Simulation summary

Task: estimate the SevenNet-0+D3(BJ) (machine-learned potential) result for a neutral F vacancy (VF) in tetragonal LaOF in No. 129 (24-atom cell, chemical potentials of the pure elements).
Answer: formation enthalpy 6.16 eV

Task: estimate the r2SCAN result for a (110)-oriented NiMoSi surface in No. 216 (slab thickness = 9.9 Å).
Answer: E_vac − EF 4.93 eV

Task: estimate the HSE06 result for rocksalt CaTe.
Answer: computed direct band gap 3.504 eV

Task: estimate the r2SCAN result for substitutional Lu on the Th site (LuTh) in Pt2Th in No. 227 (1 out of 8).
Answer: substitutional energy -0.56 eV

Q: What does AM05 give for the (11-20) surface of InGa2SbAs2 in P3m1 (8.6 Å film)?
A: The conduction band minimum below the vacuum level is 3.75 eV.

Task: estimate the PBEsol result for Hf3TiSi2Ge2 in Fmmm.
Answer: N(E) within ~0.4 eV of EF 0.546 states/eV per atom

Task: estimate the LDA result for In8O11N in No. 1 (intermediate defect pair) (remark: doubtful: the cells may differ in a second way, such as a distortion that only some of them made, so their differences needn't come from the stated change).
Answer: E_int of the pair (< 0 for attraction) 0.104 eV

Task: estimate the r2SCAN result for Y2Lu2SO5 in C2 (remark: doubtful).
Answer: conduction-band effective mass 0.45 m0

Q: What does r2SCAN give for a sheet of ZrPtSe2Te2?
A: The cell parameter a is 3.867 Å, the b lattice parameter is 6.469 Å, the average nearest-neighbor distance is 2.620 Å, the thickness excluding van der Waals radii is 3.418 Å and the average distance d_avg from Zr to the 8 nearest atoms is 2.910 Å.

Task: estimate the vdW-DF-C09 result for PdIrGe in Pm.
Answer: mean atomic volume 15.0 A^3/atom

When the (110) surface of ZnS (F-43m) is measured, the ionisation energy is 7.5 eV ((110) face, photoemission).
Task: estimate the PBE result for a (110)-oriented cubic ZnS surface (slab thickness = 9.6 Å).
Answer: IP 6.06 eV

Task: estimate the PBE result for Y2Sc3In3N8 in Pmm2.
Answer: formation enthalpy -0.96 eV/atom

Q: What does PET-OMat-S+D3(BJ) (machine-learned potential) give for a two-dimensional (2D) nanosheet of InBiSe3 in No. 11 (number of layers: 1)?
A: The cleavage energy Ecl is 0.37 J/m².

Q: What does PBEsol give for MgLi4 in No. 12?
A: The closest atom–atom distance is 2.795 Å.

Task: estimate the PBEsol result for a (001)-oriented CuBa2O3 surface in No. 71 (slab thickness = 12.9 Å).
Answer: E_vac − EF 1.55 eV

Q: What does LDA give for substitutional Si on the In site (SiIn) (site 2 of 2) in GaInB2P2Sb2 in No. 156 (25% Si-doped) (remark: doubtful)?
A: The total spin moment ms of the cell is 0.117 μB and the largest single-site spin moment (m_max) is 0.012 μB.